DFT results

[optB88-vdW] LaCu2 in No. 191, at 7.5 GPa (remark: without LO-TO splitting): highest optical phonon frequency at Γ = 213 cm-1
[CHGNet 0.3.0 (machine-learned potential)] B2 MgY in No. 221, +2.4% uniaxial strain along [110] (remark: without LO-TO splitting): highest optical phonon frequency at Γ = 170 cm-1
[PBEsol] Al3PAs2 in No. 156, -1% biaxial strain in the (10-10) plane (remark: without LO-TO splitting): highest optical phonon frequency at Γ = 435 cm-1
[PET-OMat-S (machine-learned potential)] Ni3Ti2S2 in No. 166 (remark: without LO-TO splitting): highest optical phonon frequency at Γ = 377 cm-1
[PBEsol] L12 YPt3 (remark: without LO-TO splitting): highest optical phonon frequency at Γ = 204 cm-1
[PBEsol] rock-salt lead sulfide, at 3 GPa (remark: doubtful; without LO-TO splitting): highest optical phonon frequency at Γ = 102 cm-1; vs experiment: PbS (Fm-3m) at ambient pressure: highest zone-centre phonon 65.04 cm⁻¹ (300 K, zone-centre TO phonon)
[PET-OMAD-S (machine-learned potential)] TaWMoP3 in No. 174 (remark: without LO-TO splitting): highest optical phonon frequency at Γ = 403 cm-1
[r2SCAN] NaIn in Fd-3m, +2.4% biaxial strain in the (001) plane (remark: without LO-TO splitting): highest optical phonon frequency at Γ = 172 cm-1
[PBE+rVV10L] rock-salt LaP in Fm-3m, at 2 GPa (remark: without LO-TO splitting): highest optical phonon frequency at Γ = 170 cm-1
[PBEsol] TaP in P-6m2 (remark: without LO-TO splitting): highest optical phonon frequency at Γ = 367 cm-1; vs experiment: TaP (non-centrosymmetric body-centred tetragonal (NbAs type), I41md): highest zone-centre phonon 410.9 cm⁻¹ (single crystal, 300 K, polarized micro-Raman)
[r2SCAN] B2 ruthenium monosilicide (remark: without LO-TO splitting): highest optical phonon frequency at Γ = 233 cm-1
[PBEsol] rock-salt MgSe in Fm-3m (remark: without LO-TO splitting): highest optical phonon frequency at Γ = 190 cm-1